Compound  Symmetry  Functional  Remark  net magnetization [μB per atom]  experiment
Na2AgSbBr6  C2/m  r2SCAN+rVV10  -  0.00  -
hexagonal NaFeO2 (sodium ferrite)  No. 194  r2SCAN+U  -  0.00  NaFeO2 (R-3m): saturation moment per atom 1.25 μB (in a saturating field, pulsed-field magnetization to 25 T)
rhombohedral TiMnCoSn  No. 166  DFT-PBEsol  -  0.00  -
Sm2O(O2)2  P4/mbm  DFT-r2SCAN  4f moments left out  0.00  -
orthorhombic LaTeBr  No. 59  r2SCAN+rVV10  -  0.00  -
tetragonal Mn5Fe4Co6Si5  No. 82  DFT-r2SCAN  -  1.05  -
hexagonal Cs2GeIF5  No. 174  r2SCANh  -  0.00  -
triclinic KHSO4 (potassium acid sulfate)  No. 1  r2SCAN+rVV10  -  0.00  -
triclinic Li3AuCl4  No. 2  DFT-r2SCAN  -  0.00  -
tetragonal Cs2Hg3Te4  No. 135  r2SCAN+rVV10  -  0.00  -
tetragonal CsCdTl3  No. 107  DFT-r2SCAN  -  0.00  -
trigonal MgMn2As2  No. 164  DFT-HSE06  -  0.00  -
Fe3GeO6  R3  r2SCAN+rVV10  the magnetic order is undecided  0.00  -
monoclinic Fe4GaMoO8  No. 8  r2SCAN+U  -  0.64  -
hexagonal GdIr2  No. 194  DFT-r2SCAN  -  2.35  GdIr2 (cubic Laves, Fd-3m): saturation moment per atom 2.28 μB
rhombohedral MgNiTc2O6  No. 146  r2SCAN+U  -  0.20  -